DFT results

DFT-PBEsol run on triclinic Ga₂Al₄P₂Sb₃As (P1) finished: formation enthalpy = -0.27 eV per atom
PET-OMat-S (machine-learned potential) run on ilmenite-type zinc tin trioxide (R3̄) finished: cell volume per atom = 11.9 Å³ per atom
PBE+D3(BJ) run on Bi4Sb4Se6Te5S (Pm) finished: cell volume per atom = 29.2 Å³ per atom
DFT (LDA) run on MgZnO2 (Ama2), In substituting for Zn (site 1 of 2), 1 in 8 finished: calculated largest eigenvalue gap in the neighborhood of the Fermi level = 1.337 eV, calculated energy of the lowest unoccupied state relative to the highest occupied state = 0.000 eV [experiment: Mg0.5Zn0.5O (alloy): band gap = 4.5 eV (film, metastable solid solution)]
DFT-PBE run on trigonal In₂AlP₃ (P3m1), point defect V(Al)×, 24-atom cell, chemical potentials of the pure elements finished: defect formation energy = 4.49 eV
DFT-PBEsol run on cubic Ru (elemental ruthenium) (Fm3̄m), (001) surface, film thickness 9.4 Å finished: work function = 4.97 eV [experiment: Ru (P63/mmc): work function = 5.52 eV ((001) face)]
PET-MAD-S 1.6 (machine-learned potential) run on cubic In₄SbP₃ (P4̄3m) finished: bulk elastic modulus = 59 GPa
DFT-PBE run on Al3Ni (Pm-3m), (111) surface, 13.3 Å film finished: average distance from each atom to its closest neighbor = 2.608 angstrom, slab thickness between the outermost nuclei = 11.15 angstrom, shortest interatomic distance = 2.525 angstrom
PBE0 run on AlH3 (Pnnm) finished: calculated largest eigenvalue gap in the neighborhood of the Fermi level = 5.032 eV, calculated energy of the lowest unoccupied state relative to the highest occupied state = 5.032 eV [experiment: AlH3 (R-3c): optical gap = 3.72 eV (powder, UV-vis diffuse reflectance absorption edge)]
PW91 run on hexagonal RbC₈ (rubidium graphite) (P6/mmm), (101̄0) surface, film thickness 12.8 Å finished: DOS near E_F (about ±0.2 eV) = 0.470 states/eV per atom
DFT-PBE run on Al5PAs3Sb (Imm2) finished: formation enthalpy = -0.42 eV per atom
DFT (r2SCAN) run on hcp strontium (101̄0) surface (P6₃/mmc), film thickness 14.5 Å finished: DOS near E_F (about ±0.2 eV) = 1.375 states/eV per atom
DFT-PBEsol run on hexagonal ReFe₃ (P6₃/mmc) finished: lattice parameter along the a axis = 5.028 angstrom, length of lattice vector c = 4.007 angstrom, ρ_calc = 13.39 g/cm3, average distance from each atom to its closest neighbor = 2.461 angstrom, shortest interatomic distance = 2.450 angstrom
DFT (LDA) run on cubic NiCu₂ (Fm3̄m), point defect Mn(Ni), 1 out of 8 finished: lattice parameter along the a axis = 5.342 angstrom, mean distance between the dopant and its 8 nearest neighbours = 2.371 angstrom, ΔV_atom/V_atom = 1.357 %
PBE+D3(BJ) run on rhombohedral InGaSeTe (R3m), point defect Br(Se), doped with 25% bromine finished: lattice parameter along the a axis = 4.109 angstrom, mean distance between the dopant and its 3 nearest neighbours = 2.780 angstrom, ΔV_atom/V_atom = 3.071 %
DFT-PBEsol run on bcc elemental iron (001) surface (Im3̄m), film thickness 10.1 Å finished: surface energy = 2.96 J/m^2 [experiment: Fe (Im-3m): mean surface energy = 2.1 J/m² (generally measured just below the melting point)]